Crystal & Space group & Theory & Remark & Result & lab value \\
\hline
UReO$_{6}$ & Pc, monoclinic & r²SCAN+rVV10 & - & largest atomic moment 0.83 μB; magnetisation 0.00 T; lead of parallel spins over the best other order -10 meV per magnetic atom & - \\
RbFeO$_{2}$ & P6$_{3}$22, hexagonal & r²SCAN+U & - & largest atomic moment 3.65 μB; magnetisation 0.00 T; lead of parallel spins over the best other order -351 meV per magnetic atom & RbFeO2 (Pbca): ordered moment 3.925 μB (for Fe, neutron powder diffraction) \\
La$_{2}$TiAu$_{4}$O$_{2}$ & Cmce, orthorhombic & r2SCAN & - & largest atomic moment 1.01 μB; magnetisation 0.00 T; size of the spin polarisation at Fermi level 0.00 %; lead of parallel spins over the best other order -28 meV per magnetic atom & - \\
Nb$_{5}$Fe$_{3}$ & I4/mcm, tetragonal & r2SCAN & - & largest atomic moment 2.33 μB; magnetisation 0.12 T; size of the spin polarisation at Fermi level 18 %; lead of parallel spins over the best other order -89.9 meV per magnetic atom & - \\
zinc-blende CoO & - & r2SCAN & - & largest atomic moment 2.28 μB; magnetisation 0.00 T; lead of parallel spins over the best other order -140 meV per magnetic atom & CoO (NaCl type, Fm-3m): ordered moment 3.8 μB (for Co, extrapolated to 0 K) \\
Mg$_{4}$VO$_{5}$ & I4/m, tetragonal & r2SCAN & - & largest atomic moment 2.17 μB; magnetisation 0.00 T; lead of parallel spins over the best other order -52 meV per magnetic atom & - \\
CoMoF5 & I-4 & r²SCAN+U & - & largest atomic moment 2.55 μB; magnetisation 0.00 T; lead of parallel spins over the best other order -32 meV per magnetic atom & - \\
Ba$_{2}$CoO$_{4}$ & P2$_{1}$/c, monoclinic & r²SCAN+U & - & largest atomic moment 2.94 μB; magnetisation 0.00 T; lead of parallel spins over the best other order -9 meV per magnetic atom & ordered moment 2.69 μB (monoclinic, single crystal, for Co, 5 K, single-crystal neutron diffraction) \\
TiAu$_{8}$ & I4/mmm, tetragonal & r2SCAN & - & largest atomic moment 0.89 μB; magnetisation 0.00 T; size of the spin polarisation at Fermi level 0.00 %; lead of parallel spins over the best other order -19.4 meV per magnetic atom & - \\
Co$_{3}$Al$_{2}$ & I4/mmm, tetragonal & PBEsol & the magnetic order is undecided & largest atomic moment 1.35 μB; magnetisation 0.54 T; size of the spin polarisation at Fermi level 50 %; lead of parallel spins over the best other order 2 meV per magnetic atom & - \\
Li$_{6}$Mn$_{2}$O$_{5}$F$_{3}$ & Cc, monoclinic & r²SCAN+U & - & largest atomic moment 3.25 μB; magnetisation 0.00 T; lead of parallel spins over the best other order -8 meV per magnetic atom & - \\
V$_{5}$Mn$_{4}$C$_{3}$ & I4/mmm, tetragonal & r2SCAN & - & largest atomic moment 2.58 μB; magnetisation 0.56 T; size of the spin polarisation at Fermi level 15 % & - \\